Computed values

According to DFT-HSE06, Rb2Ag2ThO4 (No. 12) has a density ρ of 6.341 g cm⁻³, a mean nearest-neighbour (NN) spacing of 2.214 angstrom, a unit-cell parameter a of 13.35 angstrom, a b-axis length of 3.825 angstrom, a c-axis lattice parameter of 9.715 angstrom and a lattice parameter β (conventional cell) of 133.9 °.
At the DFT-r2SCAN level, InSnP (No. 216) shows a density ρ of 5.363 g cm⁻³, a mean nearest-neighbour (NN) spacing of 2.985 angstrom, a unit-cell parameter a of 6.894 angstrom and a mean P-site bond distance (CN = 4) of 2.985 angstrom.
At the DFT-PBEsol level, Co4Pt2Ni2Al3Si (No. 42) shows a density ρ of 8.702 g cm⁻³, a mean nearest-neighbour (NN) spacing of 2.305 angstrom, a unit-cell parameter a of 7.629 angstrom, a b-axis length of 7.808 angstrom, a c-axis lattice parameter of 10.92 angstrom and a Si–neighbour distance averaged over the 8 closest atoms of 2.299 angstrom.
According to DFT-PBEsol, FeZn3Te4 (No. 111) has a density ρ of 5.761 g cm⁻³, a mean nearest-neighbour (NN) spacing of 2.590 angstrom, a unit-cell parameter a of 6.040 angstrom, a c-axis lattice parameter of 6.023 angstrom and a mean Fe-site bond distance (CN = 4) of 2.567 angstrom.
According to DFT-r2SCAN, Ba4Ge2SeS7 (No. 1) has a density ρ of 4.155 g cm⁻³, a mean nearest-neighbour (NN) spacing of 2.490 angstrom, a unit-cell parameter a of 6.802 angstrom, a b-axis length of 6.912 angstrom, a c-axis lattice parameter of 8.972 angstrom and a Ge–neighbour distance averaged over the 4 closest atoms of 2.230 angstrom.
According to DFT-r2SCAN, In2Al2N3As (No. 8) has a density ρ of 5.348 g cm⁻³, a mean nearest-neighbour (NN) spacing of 2.043 angstrom, a unit-cell parameter a of 13.32 angstrom, a b-axis length of 3.377 angstrom, a c-axis lattice parameter of 6.184 angstrom and a lattice parameter β (conventional cell) of 116.6 °.
At the DFT-r2SCAN level, Cu2HgSnS2Te2 (No. 42) shows a density ρ of 6.201 g cm⁻³, a mean nearest-neighbour (NN) spacing of 2.456 angstrom, a unit-cell parameter a of 8.378 angstrom, a b-axis length of 8.394 angstrom, a c-axis lattice parameter of 11.66 angstrom and a Te–neighbour distance averaged over the 4 closest atoms of 2.675 angstrom.
According to DFT-r2SCAN, Y4Co4Si3Ge (No. 107) has a density ρ of 5.868 g cm⁻³, a mean nearest-neighbour (NN) spacing of 2.515 angstrom, a unit-cell parameter a of 5.530 angstrom, a c-axis lattice parameter of 13.85 angstrom, a Si–neighbour distance averaged over the 4 closest atoms of 2.319 angstrom and a Ge–neighbour distance averaged over the 4 closest atoms of 2.404 angstrom.
At the r2SCAN+D3(BJ) level, IF5 (No. 36) shows a density ρ of 3.808 g cm⁻³, a mean nearest-neighbour (NN) spacing of 1.879 angstrom, a unit-cell parameter a of 6.560 angstrom, a b-axis length of 6.814 angstrom, a c-axis lattice parameter of 8.660 angstrom and a mean I-site bond distance (CN = 5) of 1.889 angstrom. Measurements on IF5 (C2/c) find a density of 3.678 g/cm³ (273.15 K).
At the DFT-r2SCAN level, LaAl2LuO6 (No. 156) shows a density ρ of 6.063 g cm⁻³, a mean nearest-neighbour (NN) spacing of 1.973 angstrom, a unit-cell parameter a of 3.354 angstrom, a c-axis lattice parameter of 13.04 angstrom and an avg. 1NN shell distance (Al site) of 2.209 angstrom.
According to DFT-r2SCAN, Si13C (No. 119) has a density ρ of 2.409 g cm⁻³, a mean nearest-neighbour (NN) spacing of 2.280 angstrom, a unit-cell parameter a of 3.740 angstrom, a c-axis lattice parameter of 37.18 angstrom and a mean Si-site bond distance (CN = 4) of 2.311 angstrom.
At the DFT-PBEsol level, LuAu5 (No. 216) shows a density ρ of 17.20 g cm⁻³, a mean nearest-neighbour (NN) spacing of 2.858 angstrom, a unit-cell parameter a of 7.650 angstrom and a mean Lu-site bond distance (CN = 16) of 3.207 angstrom.
According to DFT-r2SCAN, ZnAsInS4 (Imma) has a density ρ of 4.326 g cm⁻³, a mean nearest-neighbour (NN) spacing of 2.425 angstrom, a unit-cell parameter a of 7.396 angstrom, a b-axis length of 7.526 angstrom, a c-axis lattice parameter of 10.57 angstrom and a mean As-site bond distance (CN = 6) of 2.585 angstrom.
At the rVV10 level, Au2Al2SeTe3 (No. 156) shows a density ρ of 6.669 g cm⁻³, a mean nearest-neighbour (NN) spacing of 2.596 angstrom, a unit-cell parameter a of 3.992 angstrom, a c-axis lattice parameter of 16.41 angstrom and a mean Au-site bond distance (CN = 4) of 2.780 angstrom.
At the DFT-r2SCAN level, Ta4Ti2C3 (No. 157) shows a density ρ of 11.66 g cm⁻³, a mean nearest-neighbour (NN) spacing of 2.163 angstrom, a unit-cell parameter a of 5.347 angstrom, a c-axis lattice parameter of 4.921 angstrom and a mean Ti-site bond distance (CN = 3) of 2.154 angstrom.
According to DFT-r2SCAN, Sc6Pd3Li2Ag (No. 71) has a density ρ of 5.290 g cm⁻³, a mean nearest-neighbour (NN) spacing of 2.860 angstrom, a unit-cell parameter a of 4.690 angstrom, a b-axis length of 6.713 angstrom, a c-axis lattice parameter of 14.17 angstrom and an Ag–neighbour distance averaged over the 8 closest atoms of 2.887 angstrom.
According to DFT-r2SCAN, CdHgS2 (No. 115) (3 + 3 superlattice) has a density ρ of 6.090 g cm⁻³, a mean nearest-neighbour (NN) spacing of 2.554 angstrom, a unit-cell parameter a of 4.177 angstrom, a c-axis lattice parameter of 17.69 angstrom, a Cd–neighbour distance averaged over the 4 closest atoms of 2.546 angstrom and a Hg–neighbour distance averaged over the 4 closest atoms of 2.566 angstrom.
According to DFT-HSE06, roquesite (CuInS2) has a density ρ of 4.673 g cm⁻³, a mean nearest-neighbour (NN) spacing of 2.378 angstrom, a unit-cell parameter a of 5.551 angstrom, a c-axis lattice parameter of 11.19 angstrom and an In–neighbour distance averaged over the 4 closest atoms of 2.478 angstrom. Measurements on it find a density of 4.71 g/cm³ (chalcopyrite) and a = 5.51, c = 11.06 Å (experimental value quoted from Hahn et al.).
According to DFT-PBEsol, MnFe2Si (No. 225) (-1.5% uniaxial strain along [001]) has a density ρ of 7.699 g cm⁻³, a mean nearest-neighbour (NN) spacing of 2.390 angstrom, a minimum first-shell coordination distance d_min of Si of 2.390 angstrom, a longest Si–neighbour distance in the first coordination sphere of 2.390 angstrom and a mean transverse strain ε_trans of 0.705 %.
At the DFT-r2SCAN level, Ta3Cu2 (No. 139) shows a density ρ of 14.29 g cm⁻³, a mean nearest-neighbour (NN) spacing of 2.677 angstrom, a unit-cell parameter a of 3.259 angstrom, a c-axis lattice parameter of 14.65 angstrom and a mean Ta-site bond distance (CN = 14) of 2.945 angstrom.
At the DFT-r2SCAN level, MgIr2Al3 (No. 123) shows a density ρ of 8.772 g cm⁻³, a mean nearest-neighbour (NN) spacing of 2.641 angstrom, a unit-cell parameter a of 2.906 angstrom, a c-axis lattice parameter of 10.98 angstrom and a mean Ir-site bond distance (CN = 8) of 2.591 angstrom.
According to DFT-r2SCAN, Y4HfZrZn6 (No. 12) has a density ρ of 6.730 g cm⁻³, a mean nearest-neighbour (NN) spacing of 2.945 angstrom, a unit-cell parameter a of 14.75 angstrom, a b-axis length of 4.900 angstrom, a c-axis lattice parameter of 8.498 angstrom and a lattice parameter β (conventional cell) of 125.2 °.
According to DFT-r2SCAN, PtLiZn (I4mm) has a density ρ of 11.12 g cm⁻³, a mean nearest-neighbour (NN) spacing of 2.576 angstrom, a unit-cell parameter a of 3.077 angstrom, a c-axis lattice parameter of 8.436 angstrom and a mean Li-site bond distance (CN = 12) of 2.706 angstrom.
According to DFT-r2SCAN, Cd3Mn3Se4Te2 (No. 156) (remark: not the ground state) has a density ρ of 5.062 g cm⁻³, a mean nearest-neighbour (NN) spacing of 2.608 angstrom, a unit-cell parameter a of 4.366 angstrom, a c-axis lattice parameter of 21.32 angstrom and a mean Cd-site bond distance (CN = 4) of 2.696 angstrom.